Sn3GeO8 [Pmmm]; DD-r²SCANH; calculated minimum direct band gap: 3.905 eV
GeRuV [P-6m2], same cell size and shape as NbRuGe; HSE06 hybrid DFT (remark: without LO-TO splitting); maximum zone-center phonon frequency (no LO-TO splitting): 251 1/cm
BiCdF6Rb [P312]; r2SCAN meta-GGA (remark: without LO-TO splitting); maximum zone-center phonon frequency (no LO-TO splitting): 424 1/cm
CsAgMgTe2 [I-4m2], +3% uniaxial strain along [100], other dimensions held; DFT (PBEsol); lowest ω_opt(Γ) (< 0 if imaginary): 40.98 1/cm; average high-frequency dielectric constant: 6.252; n_∞ (orientational average): 2.500
1T-PdSe2, [0001]–[1-100] shear strain: +1.5%; PBEsol+DMFT; calculated band gap: 0.0 eV [measured: unstrained PdSe2 (Pbca): band gap = 0.4 eV (powder, resistivity)]
Ag2MgSe4Si [I-4], same cell size and shape as MgAg2SiS4; EV93; calculated minimum direct band gap: 2.243 eV
Ga2TaZn [P4/mmm]; PET-OMAD-S (machine-learned potential); single-crystal elastic constant C44: 61.21 GPa; Voigt-Reuss-Hill Poisson ratio ν_VRH: 0.331; aggregate compressional wave velocity V_P: 4.203 km s⁻¹; polycrystalline shear wave velocity: 2.115 km s⁻¹; Debye temperature (elastic): 285.9 K
CuAlSe2 [P42/m]; r²SCAN+rVV10; volume: 25 A^3/atom [measured: CuAlSe2 (I-42d): volume = 21.54 Å³/atom (diffraction)]